DFT results

Crystal & Space group & System & Functional & Remark & ΔH_f [eV per atom] & experiment \\
\hline
Sn4Ge3C & P-43m & - & PW91 & - & 0.35 & - \\
Fe2PtPd & Pmmm, No. 47 & - & LDA & doubtful: it includes the strain energy of another functional's geometry & -0.06 & - \\
AlInB4N6 & Cm & - & PBEsol & doubtful: it includes the strain energy of another functional's geometry & -1.09 & - \\
MgZnNi4O8 & I-4, No. 82 & - & PBEsol & - & -1.23 & - \\
HfV2TiO8 & Pm, No. 6 & - & PBEsol & - & -2.83 & - \\
Mn2CoNi & P4/mmm, No. 123 & - & PW91 & doubtful: it includes the strain energy of another functional's geometry & -0.06 & - \\
In4AlGaP6 & P1, No. 1 & - & PBE+D4 & doubtful: it includes the strain energy of another functional's geometry & -0.29 & - \\
Zr2TiN3 & Immm, No. 71 & - & RPBE & doubtful: it includes the strain energy of another functional's geometry & -1.70 & - \\
rock salt VC & Fm-3m, No. 225 & - & PET-OMat-S (machine-learned potential) & - & -0.48 & formation enthalpy -0.5224 eV/atom (cubic, 298 K) \\
ZrTiO4 & I41md, No. 109 & - & PBEsol & - & -3.26 & ZrTiO4 (orthorhombic alpha-PbO2 type, disordered, Pbcn): formation enthalpy -2015 kJ/mol (powder, 298 K, oxide-melt solution calorimetry with tabulated oxide enthalpies) \\
MgGeP2 & I-42d & - & PBEsol & - & -0.29 & - \\
Ta2NbGe3Si3 & C2, No. 5 & - & PBE & - & -0.36 & - \\
D022-TiGa3 & I4/mmm & - & PBE & - & -0.38 & - \\
PbAs2O6 & P-31m, No. 162 & - & MS2 & doubtful: it includes the strain energy of another functional's geometry & -1.28 & - \\
PtAuSn8 & C222, No. 21 & - & PBE & - & -0.17 & - \\
HfZrN2 & P4/mmm & - & LDA & doubtful: it includes the strain energy of another functional's geometry & -2.15 & - \\
NbMoS4 & Cm, No. 8 & - & optB88-vdW & doubtful: it includes the strain energy of another functional's geometry & -1.12 & - \\
BaSrZrTiO6 & F-43m, No. 216 & - & PW91 & doubtful: it includes the strain energy of another functional's geometry & -3.22 & - \\
Si5C2Ge2Sn & R3m, No. 160 & - & PBEsol & - & 0.45 & - \\
In3As2Sb & Cm & - & r2SCAN & doubtful: it includes the strain energy of another functional's geometry & -0.31 & - \\
HfTe2 & P-3m1, No. 164 & - & SCAN & doubtful: it includes the strain energy of another functional's geometry & -0.86 & - \\
B2 RuAl & Pm-3m & - & LDA & - & -0.64 & formation enthalpy -120 kJ/mol \\
BaSrTi2O6 & P4/mmm, No. 123 & - & PBEsol & - & -3.25 & - \\
Zr4Pd2O & Fd-3m, No. 227 & - & PBEsol & - & -1.23 & - \\
cubic InP & F-43m, No. 216 & - & AM05 & doubtful: it includes the strain energy of another functional's geometry & -0.21 & formation enthalpy -75 kJ/mol (298 K, thermochemical tables) \\
Ni3Te4 & C2/m, No. 12 & - & MACE-MPA-0 (machine-learned potential) & - & -0.24 & - \\
orthorhombic NaTaO3 & Pnma, No. 62 & - & MACE-MPA-0 (machine-learned potential) & - & -2.81 & formation enthalpy -1378 kJ/mol (orthorhombic perovskite, powder, 298 K, oxide melt solution calorimetry with thermochemical cycle) \\
α-cristobalite SiO2 & - & - & r2SCAN & doubtful: it includes the strain energy of another functional's geometry & -3.04 & formation enthalpy -909.5 kJ/mol (α-cristobalite, 298 K) \\
Ga2TeSe & R3m, No. 160 & freestanding sheet, 1 layer & rVV10 & - & -0.35 & - \\
Hf3C2N & Immm, No. 71 & - & PBE & - & -1.33 & - \\
η2-AlCu & C2/m & - & PBE & - & -0.22 & formation enthalpy -39.9 kJ/mol, or -0.207 eV/atom (η2) \\
Li3Ga2AlO6 & C2/m & - & MACE-MPA-0 (machine-learned potential) & - & -2.35 & - \\